Benchmark for Ba2Si3O8 (P21)

Volume
- calculated, PBEsol+D3(BJ): 14.96 Å³/atom
- calculated, r²SCAN+D3(BJ)-ATM: 15.55 Å³/atom
- calculated, r2SCAN: 15.72 Å³/atom
- calculated, rigid-ion Morse (force field): 16.06 Å³/atom
- calculated, PBEsol: 15.5 Å³/atom
- calculated, PET-OMAD-S (machine-learned potential): 15.61 Å³/atom
- measured: 15.67 Å³/atom (diffraction)